Simulation summary

Task: estimate the DFT-LDA result for a neutral silver antisite on the aluminum site (next to 3 Ir) in IrAg2CuAl4 (P3m1) (32-atom host supercell, chemical potentials taken from the elemental phases) (remark: doubtful: it includes the strain energy of another functional's geometry).
Answer: defect formation energy 1.92 eV

Task: estimate the HSE12 result for the Ru4CoAl5 (110) surface (P4/mmm) (t_film = 8.3 Å) (remark: doubtful: it includes the strain energy of another functional's geometry).
Answer: γ_surf 2.56 J/m2

Q: What does HSE06 hybrid DFT give for Li5CuO4 (C2/m) (remark: doubtful: two programs disagree under PBEsol)?
A: The calculated electronic band gap is 2.64 eV.

Task: estimate the r2SCAN+SOC result for AlB2-type HfB2.
Answer: density of states within about 0.4 eV of the Fermi energy 0.093 states/eV per atom

Task: estimate the SevenNet-l3i5 (machine-learned potential) result for a neutral vacancy on the tellurium sublattice (site 2 of 2) in Ge6S3SeTe2 (Pm) (24-atom host supercell, chemical potentials taken from the elemental phases) (remark: doubtful: it relaxed to a cell whose proportions differ from the given one's by over 8%).
Answer: defect formation energy 1.41 eV

Q: What does BLYP give for the SrIr2Si2 (100) surface (P4/nmm) (t_film = 4.1 Å) (remark: doubtful: it includes the strain energy of another functional's geometry)?
A: The γ_surf is 0.95 J/m2.

Task: estimate the r2SCAN meta-GGA result for Zr4Ta2C5 (C2/m).
Answer: cell length a 5.708 angstrom, b-axis length 9.755 angstrom, unit-cell parameter c 5.693 angstrom, density ρ 8.829 g/cm³, mean distance to the closest neighbouring atom 2.228 angstrom and conventional unit cell angle β 111.0 degrees

Task: estimate the r2SCAN meta-GGA result for the (100) surface of SrCa2Zn2 (Cmmm) (6.6 Å film).
Answer: vacuum work function 2.66 eV

Task: estimate the PET-OMat-S (machine-learned potential) result for arsenic on the bismuth site in La3CoBi (I4/mcm) (substituted fraction x = 1/6) (remark: doubtful).
Answer: ΔE_sub 0.10 eV

Task: estimate the DFT (PBEsol) result for FeNi3Ga12 (Amm2).
Answer: density of states within about 0.4 eV of the Fermi energy 0.367 states/eV per atom and excess enthalpy over a mechanical mixture of P42/mnm NiGa3 and P42/mnm FeGa3 -7.412 meV atom⁻¹

Q: What does SCAN give for the neutral tellurium self-interstitial in Pd2SbTe3 (P-3) (36-site supercell)?
A: The density of states within about 0.4 eV of the Fermi energy is 0.507 states/eV per atom.

Task: estimate the DFT (PBEsol) result for Mn2GeSe4 (I-42m) (remark: not the ground state).
Answer: cell volume per atom 25.3 Å3/atom
As measured, Mn2GeSe4 (Pnma) has a volume of 23.35 Å³/atom (diffraction).